Simulation summary

DFT (r2SCAN) gives Mo2W3 (C2/m) (on the lattice of Nb2W3) a N(E) within ~0.2 eV of EF of 0.455 states/eV per atom.
PBE+D3(BJ) gives hexagonal InGaS2 (#186) a mass density of 4.327 g/cm³, a mean nearest-neighbour distance of 2.442 Å, a cell length a of 3.725 Å, a c lattice constant of 15.88 Å and a ⟨dNN⟩ (S site, 3-fold coordination) of 2.442 Å.
DFT (PBEsol) gives trigonal Ga3P2Sb (#156) ((0001)-plane biaxial strain: -2%) an atomic volume of 22.1 Å^3/atom.
MACE-MPA-0 (machine-learned potential) predicts that CrMoN2 (R-3m) (remark: not the ground state; doubtful: it relaxed to a cell whose proportions differ from the given one's by over 8%; without LO-TO splitting) has a maximum zone-center phonon frequency (no LO-TO splitting) of 486 cm^-1.
PET-OMAD-S (machine-learned potential) gives hexagonal NbTe2 (#194) (remark: doubtful: it includes the strain energy of another functional's geometry) a heat of formation of -0.45 eV per atom.
SevenNet-0+D3(BJ) (machine-learned potential) predicts that cubic Au2S (#224) (external pressure of 6 GPa) (remark: without LO-TO splitting) has a maximum zone-center phonon frequency (no LO-TO splitting) of 445 cm^-1.
DFT (PBEsol) predicts that tetragonal KNaAl2Te4 (#97) (+3% axial strain along [001] at fixed cross-section) has a strain energy Es of 5.594 meV per atom and an axial stress under uniaxial loading (tensile positive) of 1.985 GPa.
rigid-ion Morse (force field) gives ScAlO3 (R-3) (R3 order with 57% unlike pairs) an atomic volume of 10.0 Å^3/atom. Experiment gives ScAlO3 (Pnma) a volume of 9.30 Å³/atom (293 K, diffraction).
PBE+D3(BJ) gives In2Sb2SeTe5 (Cm) a ⟨dNN⟩ (In site, 5-fold coordination) of 2.946 Å.
AM05 predicts that CoNiCu (C2) has a N(E) within ~0.2 eV of EF of 1.205 states/eV per atom, a spin polarization near the Fermi level of -72.71 % and a largest local magnetic moment (spin contribution) of 1.575 μ_B.
DFT (PBEsol) predicts that tetragonal CsMn2P2 (#139) has an atomic volume of 20.3 Å^3/atom. In experiments on CsMn2P2 (I4/mmm), the volume is 23.87 Å³/atom (diffraction).
HSE06@PBE predicts that HfZrGe2O8 (I-4) (+1% biaxial strain in the (001) plane) has a theoretical energy gap of 5.77 eV.